Compound	Symmetry	Case	Functional	Remark	Calculated band-gap energy [eV]	experiment
trigonal ScGeSe3	P-31m	-	r²SCAN+rVV10	-	1.17	-
triclinic LiY7Ni7TiF40	P1	-	HSE06	-	4.02	-
cubic ScTa3N6	Ia-3	-	r2SCAN	-	0.48	-
tetragonal La2BiInO7	P4_122	-	HSEsol	-	2.12	-
monoclinic Co2Sn3Te3	P2_1/c	-	r²SCAN+rVV10	-	0.53	-
Pb2OIF	Cmme	-	HSE06	-	2.97	-
rhombohedral ordered SnSe0.75S0.25	R3m	-	HSE06	-	0.60	SnSe0.75S0.25 (alloy, Pnma): band gap = 0.99 eV (77 K)
Ta2Te3	P63/mmc	-	HSE06	-	0.00	-
In14AlSb3As12	I-4	start: HSE06	GW (G0W0@HSE06)	-	0.49	-
Hf4O7(TeO3)	P21	-	HSE06	-	4.46	-
orthorhombic CsDyZnSe3	Cmcm	-	HSE06	4f levels left out	3.07	-
triclinic CuTaS3	P-1	-	HSE06 with spin-orbit coupling	-	0.56	CuTaS3 (Pnma): band gap = 1.24 eV (photoluminescence)
triclinic Sm3Hf(HO2)(SeO4)4(OH)4·3H2O	P1	-	HSE06	4f levels left out	4.81	-
tetragonal Cu2GaAlTe4	I-4	-	HSE06 with spin-orbit coupling	-	1.36	Cu2GaAlTe4 (alloy, I-42d): band gap = 1.65 eV (film, optical absorption)
cubic Th3Pt3Sb4	I-43d	-	HSE06	-	1.35	-
orthorhombic CaZrO3	-	-	evGW0	-	6.58	-